{"formula": "CaFe₂Si₂", "sg": "I4/mmm", "case": "under uniaxial strain of +1% in the [100] direction", "xc": "PBEsol", "min. optical phonon freq. at Γ (imag. as negative) [cm⁻¹]": 192.4}
{"formula": "RhCu₄", "sg": "I4/mmm", "xc": "PBEsol", "min. optical phonon freq. at Γ (imag. as negative) [cm⁻¹]": 106.8, "phonon-limited basal-plane resistivity at 300 K [μΩ-cm]": 8.729, "300 K lattice-scattering resistivity along c [μΩ-cm]": 12.26, "λ": 0.272, "300 K electron mean free path [nm]": 9.424}
{"formula": "Sr₂PtH₄", "sg": "I4/mmm", "case": "biaxially strained by +1% in the (001) plane", "xc": "SevenNet-l3i5 (machine-learned potential)", "min. optical phonon freq. at Γ (imag. as negative) [cm⁻¹]": 60.95}
{"formula": "D022 vanadium trialuminide", "xc": "optB88-vdW", "min. optical phonon freq. at Γ (imag. as negative) [cm⁻¹]": 201.0}
{"formula": "Cu2ZnGeTe4", "sg": "I-42m", "experiment": "thermal conductivity 3.8 W/(m K) (295 K, less the electrons' part, room-temperature lattice conductivity)", "xc": "PBEsol", "min. optical phonon freq. at Γ (imag. as negative) [cm⁻¹]": 51.28, "average lattice thermal conductivity at 300 K [W/(m K)]": 10.53, "lattice thermal conductivity perpendicular to the c axis at 300 K [W/(m K)]": 11.03, "lattice thermal conductivity in the c direction at 300 K [W/(m K)]": 9.550, "isotropic average of the lattice thermal conductivity tensor at 300 K in the absence of isotopic disorder [W/(m K)]": 10.83}
{"formula": "NiAs-type SnCu", "xc": "HISS", "min. optical phonon freq. at Γ (imag. as negative) [cm⁻¹]": 97.00}
{"formula": "ZrPtNi₄", "sg": "F-43m", "xc": "PBEsol", "min. optical phonon freq. at Γ (imag. as negative) [cm⁻¹]": 125.0}
{"formula": "Ta₃In", "sg": "P4/mmm", "xc": "PET-OMat-S (machine-learned potential)", "min. optical phonon freq. at Γ (imag. as negative) [cm⁻¹]": 111.7}